Computed values

CdCl2-type nickel chloride | vdW-DF-cx | a 3.431 Å | unit cell dimension c 17.095 Å [experiment: a = 3.481, c = 17.3 Å (CdCl2 type, 298 K)]
MnP-type palladium monogermanide [Pnma, #62] | PBEsol | formation enthalpy -0.51 eV/atom
yttrium chromate(V) [I41/amd, #141] | BLYP | formation enthalpy -2.81 eV/atom
Cu3SbSe3 [Pnma], on the r2SCAN structure | r2SCANh | theoretical minimum direct energy gap 1.45 eV
sodium magnesium fluoride [Pnma, #62] | PBE+D3 | elastic constant C33 120 GPa | elastic constant C44 39.2 GPa | elastic constant C66 44.1 GPa
potassium hydride [Fm-3m, #225] | PBEsol | a 5.601 Å [experiment: a = 5.708 Å (fcc)]
awaruite (FeNi3) | rev-vdW-DF2 | spin magnetic moment of Fe 2.87 μB | spin magnetic moment of Ni 0.67 μB [experiment: ordered moment = 2.97 μB (for Fe, neutron diffraction), ordered moment = 0.62 μB (Cu3Au type, for Ni, ordered, neutron diffraction)]
orthorhombic LuFeO3 [Pnma, #62] | r2SCAN+rVV10 | cohesive energy (E_c) 6.45 eV/atom
Cs2CdGe3Se8 [P212121, #19] | rev-vdW-DF2 | a 7.727 Å | b lattice parameter 12.524 Å | unit cell dimension c 17.980 Å [experiment: a = 7.705, b = 12.682, c = 17.821 Å (293 K, diffraction, on the paper's own axes)]
tetragonal thallium indium ditelluride [I4/mcm, #140] | AM05 | formation enthalpy -0.34 eV/atom
antigorite m = 17 (Mg48Si34O85(OH)62) | HSE06 | theoretical minimum direct energy gap 6.29 eV
SrGeO3 [Pm-3m] | r2SCAN0 | static dielectric constant κ 17.9 [experiment: static permittivity = 100 (perovskite, approximate, powdered compact, capacitance at 100 kHz, decompressed high-pressure phase, far-IR reflectivity and capacitance)]
B2 IrAl [Pm-3m, #221] | B3LYP | formation enthalpy -1.21 eV/atom [experiment: formation enthalpy = -185.5 kJ/mol (powder, direct synthesis calorimetry)]
shandite-type Co3Sn2S2 | revPBE+D3 | net magnetic moment μ 0.14 μB/atom [experiment: saturation moment per atom = 0.1314 μB (single crystal, magnetisation)]
Pb7O4(BO3)Br3 [C2/c, #15], r2SCAN-optimized structure | G₀W₀@HSE06 | theoretical band-gap energy 3.59 eV
cubic copper nitride | r2SCAN+D4 (remark: without LO-TO splitting) | highest optical phonon frequency at Γ 680 cm-1 [experiment: Cu3N (cubic anti-ReO3, Pm-3m): highest zone-centre phonon = 629.1 cm⁻¹ (film, FTIR reflectivity and transmissivity)]